Calculated properties

crystal & symmetry & case & experiment & method & remark & result \\
\hline
GePN3 & Cc & - & - & evGW0 & - & calculated Eg 6.18 eV \\
AgHg2GaTe4 & I-42m & temperature: 300 & - & r²SCAN+rVV10 & - & c-axis phonon thermal conductivity κph at room temperature (Boltzmann transport equation, r²SCAN meta-GGA) 0.41 W/mK \\
NiAu2O4 & I4/mmm & - & - & r²SCAN+U & - & crystal density 8.44 g/cc; formation energy with respect to competing phases 148 meV atom⁻¹ \\
ScHfOs2 & Fm-3m & - & - & r²SCAN & - & shear modulus G 104 GPa; elastic modulus 267 GPa \\
GeNb2N4 & P41212 & - & - & r²SCAN & - & atomic volume 11.4 Å³ per atom \\
SrYNiO4 & I4mm & - & - & r²SCAN & - & crystal density 5.89 g/cc; energy of cohesion 5.78 eV atom⁻¹; N(EF) 0.083 per eV per atom \\
Si2CTe & P-421m & - & - & r²SCAN & - & calculated Eg 2.00 eV \\
Y2NbC2 & P-3m1 & - & - & vdW-DF3-opt2 & - & atomic volume 16.8 Å³ per atom \\
Si3F10 & Pm & gap: HSE06, wavelength: 589, thickness: 500 & - & an independent-particle absorption spectrum (r²SCAN, shifted to HSE06's gap) & - & calculated absorption onset offset E_onset − Eg 0.00 eV; refractive index n (λ = 589 nm) 1.36; Δn at 589 nm 0.184 \\
MnPo & F-43m & - & - & r²SCAN+rVV10 & - & net magnetic moment μ 0.00 μB per atom \\
Mn7Co & Im-3m & (100)-oriented surface & - & r²SCAN & - & E_surf 1.70 J/m2 \\
arsenic trisulfide & Pnma & - & - & r²SCAN+rVV10 & - & net magnetic moment μ 0.00 μB per atom \\
Sr2Te7O16 & P3 & (0001) surface & - & r²SCAN & perhaps lowered by a distortion & E_surf 0.65 J/m2 \\
ZnPtF6 & R-3 & - & volume = 12.37 Å³/atom (diffraction) & r²SCAN & - & atomic volume 12.3 Å³ per atom \\
SrLa2Si6ON10 & P4bm & - & - & r²SCAN & - & net magnetic moment μ 0.00 μB per atom \\
Sc7B8O3 & P-3m1 & (01-13)-oriented surface & - & r²SCAN & - & E_surf 2.28 J/m2 \\
Fe3Pt & Pm-3n & - & - & r²SCAN & - & formation energy from the elements -0.21 eV atom⁻¹ \\
Lu2ZrS5 & C2/m & - & - & r²SCAN+rVV10 & - & atomic volume 24.0 Å³ per atom \\
SnTa2O6 & Pbcn & - & - & HSE & - & net magnetic moment μ 0.00 μB per atom \\
HgSn8 & Pmm2 & - & - & r²SCAN+rVV10 & - & atomic volume 33.4 Å³ per atom \\
CsInO & Fmmm & - & - & r²SCAN & - & net magnetic moment μ 0.00 μB per atom \\
Er2Cu2In & P4/mbm & - & - & r²SCAN & - & K0 83 GPa \\
K2NaFeF6 & Fm-3m & - & - & r²SCAN & - & maximum on-site magnetic moment 4.02 μ_B; volume magnetization μ0M 0.00 T; ferromagnetic stabilization energy relative to the lowest competing magnetic order -1 meV per magnetic atom \\
Mg2CdZnS4 & I-42m & - & - & r²SCAN & - & crystal density 3.29 g/cc; formation energy with respect to competing phases 20 meV atom⁻¹; energy of cohesion 3.48 eV atom⁻¹ \\